First-principles data

When palmierite-type Ba3Nb2O8 is calculated with HSE06+BSE, the binding energy of the lowest direct exciton is 1.137 eV, the energy of the lowest bright exciton is 5.215 eV and the refractive index at 589 nm with excitons is 1.984.

We ran HSE06+BSE on HNaSe in Ama2, No. 40 and found that its binding energy of the lowest direct exciton is 0.758 eV, its energy of the lowest bright exciton is 2.606 eV, its reflectance at 589 nm is 13.54 % and its refractive index at 589 nm is 2.164.

When Cl in Cmce, No. 64 is calculated with G0W0+BSE, the binding energy of the lowest direct exciton is 3.401 eV, the energy of the lowest bright exciton is 5.980 eV and the refractive index at 589 nm with excitons is 1.603.

We ran HSE06+BSE on O5P2 in C2/c, No. 15 and found that its binding energy of the lowest direct exciton is 0.993 eV, its energy of the lowest bright exciton is 6.633 eV and its refractive index at 589 nm with excitons is 1.711. Measurements on O5P2 (amorphous) find a refractive index of 1.5 (glass from M form heated 10 min at 480 C).

We ran HSE06+BSE on θ-Al2O3 in C2/m (+2.4% uniaxial strain along [100]) and found that its binding energy of the lowest direct exciton is 0.555 eV, its energy of the lowest bright exciton is 6.192 eV and its refractive index at 589 nm with excitons is 1.772. Measurements on unstrained Al2O3 (R-3c) find an exciton binding of 0.13 eV (from a model of the critical points, by vacuum ultraviolet spectroscopy). Measurements on unstrained Al2O3 (sapphire, R-3c) find a refractive index of 1.76 (birefringent).

When Ba2GeO6Zr in I4/mmm, No. 139 is calculated with HSE06+BSE, the binding energy of the lowest direct exciton is 0.652 eV and the refractive index at 589 nm with excitons is 2.115.

When La2MgO6Sn in R-3, No. 148 is calculated with HSE06+BSE (remark: doubtful), the binding energy of the lowest direct exciton is 0.748 eV, the energy of the lowest bright exciton is 5.337 eV and the refractive index at 589 nm with excitons is 2.057.

When O8Pb3Sb2 in C2/m, No. 12 is calculated with HSE06+BSE, the binding energy of the lowest direct exciton is 0.387 eV, the energy of the lowest bright exciton is 2.945 eV and the refractive index at 589 nm with excitons is 2.550.